Calculated properties

Formula & Space group & System & measured & Method & Remark & Result \\
\hline
orthorhombic CrMg$_{2}$SeO$_{8}$ & Amm2 & - & - & PBEsol & - & density 3.506 g/cm³; mean distance to the nearest neighbour 1.715 Å; lattice constant a 6.449 Å; lattice constant b 5.456 Å; lattice constant c 8.280 Å; mean distance from the Se site to its 4 nearest neighbours 1.665 Å \\
hexagonal Ir$_{6}$WNb & P$\bar{6}$m2 & under uniaxial strain of -2% in the [0001] direction & - & revPBE & - & density of states within about 0.2 eV of the Fermi level 0.422 states/eV per atom \\
monoclinic V$_{2}$W$_{2}$S$_{5}$Te$_{3}$ & Cm & (100) in-plane biaxial strain of -1.2% & - & rev-vdW-DF2 & doubtful & density of states within about 0.4 eV of the Fermi level 0.474 states/eV per atom \\
LiAlBiNbO6 & Pm & - & - & MACE-MPA-0+D3(BJ) (machine-learned potential) & - & formation energy -2.44 eV/atom \\
tetragonal CSi$_{3}$ & P$\bar{4}$m2 & - & - & PET-MAD-S 1.6 (machine-learned potential) & - & volume 14.5 Å³/atom \\
Sr3HfTi2O9 & P4/mmm & at 7.5 GPa & - & vdW-DF & - & mean electron effective mass 0.62 m_e \\
Pt2Pd4GeSi2 & Amm2 & +1.6% uniaxial strain along [001] & - & PBEsol & - & density of states within about 0.2 eV of the Fermi level 0.208 states/eV per atom \\
rhombohedral FeAu & R$\bar{3}$m & in the NiFe lattice & FeAu (P4/mmm): ordered moment = 2.5 μB (film, for Fe) & PBE & - & density of states within about 0.2 eV of the Fermi level 0.816 states/eV per atom; mean Fermi velocity 4.129 10⁵ m/s; spin polarisation near the Fermi level -52.55 %; largest spin moment on one atom 2.250 μB \\
hexagonal MoHfN$_{2}$ & P$\bar{6}$m2 & - & - & PBEsol & - & volume 12.4 Å³/atom \\
rhombohedral MnSr$_{4}$O$_{6}$ & R$\bar{3}$c & - & - & r²SCAN & - & calculated gap between filled and empty bands at the mesh's k-points, which can be wider than the band gap (0 if under 0.1 eV) 2.34 eV \\
tetragonal ReAgO$_{4}$ & I4$_{1}$/a & - & volume = 14.18 Å³/atom (297 K, diffraction) & PBE & - & volume 15.0 Å³/atom \\
FeB-type TiSi & Pnma & +0.75% uniaxial strain along [001] & - & PBE & - & density of states within about 0.2 eV of the Fermi level 0.320 states/eV per atom; energy relative to the unstrained cell 0.658 meV/atom; uniaxial stress, positive in tension 2.002 GPa \\
tetragonal Ag$_{3}$Se$_{2}$ & P$\bar{4}$2$_{1}$m & in the Cu$_{3}$Se$_{2}$ lattice & - & PBE+SOC & - & density of states within about 0.2 eV of the Fermi level 0.636 states/eV per atom \\
orthorhombic SnTiBa$_{2}$O$_{6}$ & Pmm2 & under uniaxial strain of +0.8% in the [001] direction & - & PBEsol & - & calculated smallest direct gap 2.446 eV \\
InSb & - & - & volume = 33.98 Å³/atom (diffraction) & LDA & - & volume 33.7 Å³/atom \\
orthorhombic Zn$_{5}$SeTe$_{4}$ & Imm2 & (001) in-plane biaxial strain of +1.5% & - & PET-OMat-S+D3(BJ) (machine-learned potential) & - & volume 27.3 Å³/atom \\